Task: estimate the PBE result for PrVO2S [P4/mmm].
Answer: crystallographic density Dx 5.830 g cm⁻³, mean nearest-neighbour distance 2.205 Å, lattice parameter along the a axis 3.923 Å, unit-cell parameter c 4.737 Å and mean bond length between the V site and its 4 nearest neighbours 1.961 Å

Q: What does PBEsol give for HfGeSiO6 [P2]?
A: The crystallographic density Dx is 3.844 g cm⁻³, the mean nearest-neighbour distance is 1.695 Å, the lattice parameter along the a axis is 5.328 Å, the b-axis lattice constant is 6.098 Å, the unit-cell parameter c is 5.616 Å and the ∠(a, c) of the conventional cell is 117.3 °.

Task: estimate the r2SCAN result for CsPt2S3 [R-3m].
Answer: crystallographic density Dx 6.588 g cm⁻³, mean nearest-neighbour distance 2.557 Å, lattice parameter along the a axis 7.113 Å, unit-cell parameter c 21.38 Å and mean bond length between the Cs site and its 6 nearest neighbours 3.632 Å

Q: What does PBE give for yttrium mononitride [P63/mmc] (started as NiAs type)?
A: The crystallographic density Dx is 5.659 g cm⁻³, the mean nearest-neighbour distance is 2.475 Å, the lattice parameter along the a axis is 3.411 Å, the unit-cell parameter c is 5.996 Å and the d_min(Y–any atom) is 2.475 Å.
As measured, YN (Fm-3m) has a density of 5.89 g/cm³ (X-ray density).

Task: estimate the PBE result for AuCrS2 [P-3m1].
Answer: crystallographic density Dx 7.498 g cm⁻³, mean nearest-neighbour distance 2.520 Å, lattice parameter along the a axis 3.610 Å, unit-cell parameter c 6.144 Å and mean bond length between the S site and its 6 nearest neighbours 2.598 Å

Q: What does PBE give for ScGa3O6 [Cm]?
A: The crystallographic density Dx is 5.273 g cm⁻³, the mean nearest-neighbour distance is 1.932 Å, the lattice parameter along the a axis is 11.33 Å, the b-axis lattice constant is 3.103 Å, the unit-cell parameter c is 6.528 Å and the ∠(a, c) of the conventional cell is 106.1 °.

Task: estimate the rVV10 result for In3Ge2 [R-3m].
Answer: crystallographic density Dx 6.458 g cm⁻³, mean nearest-neighbour distance 3.191 Å, lattice parameter along the a axis 3.313 Å, unit-cell parameter c 39.74 Å and mean bond length between the In site and its 12 nearest neighbours 3.314 Å

Task: estimate the PBE result for LuIn3O6 [Cm].
Answer: crystallographic density Dx 7.378 g cm⁻³, mean nearest-neighbour distance 2.116 Å, lattice parameter along the a axis 12.57 Å, b-axis lattice constant 3.365 Å, unit-cell parameter c 6.870 Å and ∠(a, c) of the conventional cell 107.5 °

Q: What does PBEsol give for Sr3GeTe [P3m1]?
A: The crystallographic density Dx is 4.363 g cm⁻³, the mean nearest-neighbour distance is 3.233 Å, the lattice parameter along the a axis is 5.061 Å, the unit-cell parameter c is 7.945 Å and the mean bond length between the Te site and its 7 nearest neighbours is 3.495 Å.

Q: What does PBEsol give for PdFeCo3Ni3 [P4mm]?
A: The crystallographic density Dx is 9.640 g cm⁻³, the mean nearest-neighbour distance is 2.471 Å, the lattice parameter along the a axis is 3.551 Å, the unit-cell parameter c is 7.039 Å and the mean bond length between the Pd site and its 12 nearest neighbours is 2.529 Å.

Q: What does PBE give for KBiHf2O6 [Pmm2]?
A: The crystallographic density Dx is 8.098 g cm⁻³, the mean nearest-neighbour distance is 2.155 Å, the lattice parameter along the a axis is 4.119 Å, the b-axis lattice constant is 8.343 Å, the unit-cell parameter c is 4.183 Å and the mean bond length between the Hf site and its 6 nearest neighbours is 2.097 Å.

Task: estimate the PBE result for KBiAlTaO6 [P4mm].
Answer: crystallographic density Dx 7.460 g cm⁻³, mean nearest-neighbour distance 2.082 Å, lattice parameter along the a axis 3.962 Å, unit-cell parameter c 7.828 Å and mean bond length between the Bi site and its 4 nearest neighbours 2.414 Å

Q: What does rVV10 give for 1T-titanium(IV) telluride?
A: The crystallographic density Dx is 5.997 g cm⁻³, the mean nearest-neighbour distance is 2.801 Å, the lattice parameter along the a axis is 3.825 Å, the unit-cell parameter c is 6.621 Å and the mean bond length between the Ti site and its 6 nearest neighbours is 2.801 Å.
Experimentally, TiTe2 (P-3m1) has a density of 6.34 g/cm³ (hexagonal) and a = 3.767, c = 6.492 Å (single crystal).

Q: What does PBEsol give for Al2GeSiO7 [Cm]?
A: The crystallographic density Dx is 3.796 g cm⁻³, the mean nearest-neighbour distance is 1.716 Å, the b-axis lattice constant is 7.872 Å, the unit-cell parameter c is 4.946 Å, the ∠(a, c) of the conventional cell is 109.4 ° and the mean bond length between the Al site and its 6 nearest neighbours is 2.057 Å.

Q: What does r2SCAN give for ScGa2BN4 [P3m1]?
A: The crystallographic density Dx is 4.816 g cm⁻³, the mean nearest-neighbour distance is 1.817 Å, the lattice parameter along the a axis is 3.141 Å, the unit-cell parameter c is 10.14 Å and the mean bond length between the Ga site and its 4 nearest neighbours is 1.940 Å.

Task: estimate the PBEsol result for V13Cu3 [P4/mmm].
Answer: crystallographic density Dx 6.987 g cm⁻³, mean nearest-neighbour distance 2.536 Å, lattice parameter along the a axis 5.790 Å, unit-cell parameter c 6.046 Å and mean bond length between the Cu site and its 8 nearest neighbours 2.551 Å

Q: What does PBE+D3(BJ) give for AuBiH4 [Cmmm]?
A: The crystallographic density Dx is 8.990 g cm⁻³, the mean nearest-neighbour distance is 1.862 Å, the lattice parameter along the a axis is 6.541 Å, the b-axis lattice constant is 7.315 Å, the unit-cell parameter c is 3.165 Å and the average distance from the H site to its first coordination shell is 2.049 Å.

Task: estimate the PBE+D3(BJ) result for ordered Ga2S1.5Te1.5 [Cm].
Answer: crystallographic density Dx 5.156 g cm⁻³, mean nearest-neighbour distance 2.413 Å, lattice parameter along the a axis 19.00 Å, b-axis lattice constant 3.883 Å, unit-cell parameter c 6.625 Å and ∠(a, c) of the conventional cell 92.93 °

Q: What does PBEsol give for Re2AlB2 [Cmmm]?
A: The crystallographic density Dx is 13.29 g cm⁻³, the mean nearest-neighbour distance is 2.114 Å, the lattice parameter along the a axis is 3.031 Å, the b-axis lattice constant is 11.54 Å, the unit-cell parameter c is 3.008 Å and the mean bond length between the Re site and its 6 nearest neighbours is 2.296 Å.

Q: What does PBEsol give for ordered Ba0.5Sr0.5HfO3 [Fm-3m]?
A: The crystallographic density Dx is 8.038 g cm⁻³, the mean nearest-neighbour distance is 2.232 Å, the lattice parameter along the a axis is 8.244 Å and the mean bond length between the Hf site and its 6 nearest neighbours is 2.061 Å.

Q: What does LDA give for Li6CaCl8 [Fm-3m]?
A: The crystallographic density Dx is 2.339 g cm⁻³, the mean nearest-neighbour distance is 2.537 Å, the lattice parameter along the a axis is 10.12 Å and the mean bond length between the Ca site and its 6 nearest neighbours is 2.611 Å.

Q: What does PBE give for bcc cobalt metal?
A: The crystallographic density Dx is 8.876 g cm⁻³, the mean nearest-neighbour distance is 2.428 Å, the lattice parameter along the a axis is 2.804 Å and the mean bond length between the Co site and its 8 nearest neighbours is 2.428 Å.
As measured, it has a = 2.827 Å (bcc). As measured, Co (phase not stated) has a density of 8.92 g/cm³ (wrought, probably hexagonal, highest observed).

Task: estimate the PBE result for CsReS4 [I41/amd].
Answer: crystallographic density Dx 3.388 g cm⁻³, mean nearest-neighbour distance 2.441 Å, lattice parameter along the a axis 6.789 Å, unit-cell parameter c 19.03 Å and average distance from the S site to its first coordination shell 2.155 Å

Q: What does PBEsol give for Pt2CoIrSi8 [R3m]?
A: The crystallographic density Dx is 8.062 g cm⁻³, the mean nearest-neighbour distance is 2.378 Å, the lattice parameter along the a axis is 3.954 Å, the unit-cell parameter c is 39.53 Å and the mean bond length between the Pt site and its 8 nearest neighbours is 2.481 Å.

Task: estimate the PBEsol result for calcium titanium oxide [P4mm].
Answer: crystallographic density Dx 3.881 g cm⁻³, mean nearest-neighbour distance 1.975 Å, lattice parameter along the a axis 3.813 Å, unit-cell parameter c 4.002 Å and mean bond length between the Ca site and its 12 nearest neighbours 2.767 Å
Experimentally, CaTiO3 (Pnma) has a density of 4.1 g/cm³ (293 K).

Q: What does PBEsol give for ordered Sn0.25Ge0.75Se [Cm]?
A: The crystallographic density Dx is 5.931 g cm⁻³, the mean nearest-neighbour distance is 2.696 Å, the lattice parameter along the a axis is 7.018 Å, the b-axis lattice constant is 3.977 Å, the unit-cell parameter c is 13.33 Å and the ∠(a, c) of the conventional cell is 100.8 °.

Q: What does PBE give for ordered Mg0.5Zn0.5O [R-3m] (R-3m order with 12% unlike pairs)?
A: The crystallographic density Dx is 5.104 g cm⁻³, the mean nearest-neighbour distance is 2.142 Å, the lattice parameter along the a axis is 3.035 Å and the unit-cell parameter c is 59.54 Å.

Q: What does PBEsol give for Li2La2SnSi2 [Cmc21]?
A: The crystallographic density Dx is 5.020 g cm⁻³, the mean nearest-neighbour distance is 2.760 Å, the lattice parameter along the a axis is 4.515 Å, the b-axis lattice constant is 19.17 Å, the unit-cell parameter c is 7.132 Å and the mean bond length between the Sn site and its 3 nearest neighbours is 2.631 Å.

Task: estimate the PBE result for FeMn2CGa [P4/mmm].
Answer: crystallographic density Dx 7.508 g cm⁻³, mean nearest-neighbour distance 2.051 Å, lattice parameter along the a axis 3.813 Å, unit-cell parameter c 3.764 Å and mean bond length between the Ga site and its 12 nearest neighbours 2.685 Å

Task: estimate the PBEsol result for cubic BaFeO3 [Pm-3m] (spins alternating (110) planes).
Answer: crystallographic density Dx 6.669 g cm⁻³ and mean nearest-neighbour distance 2.119 Å
When BaFeO3 (perovskite type) is measured, the density is 6.303 g/cm³ (X-ray cell volume).

Task: estimate the PBE result for Hf3NbN4 [P2/m].
Answer: crystallographic density Dx 12.40 g cm⁻³ and mean nearest-neighbour distance 2.238 Å

Q: What does PBEsol give for HfSiO4 [I41md]?
A: The crystallographic density Dx is 7.395 g cm⁻³, the mean nearest-neighbour distance is 1.808 Å, the lattice parameter along the a axis is 6.381 Å, the unit-cell parameter c is 5.968 Å and the mean bond length between the Si site and its 6 nearest neighbours is 1.843 Å.
Experimentally, HfSiO4 (zircon type (hafnon), I41/amd) has a density of 6.97 g/cm³ (synthetic).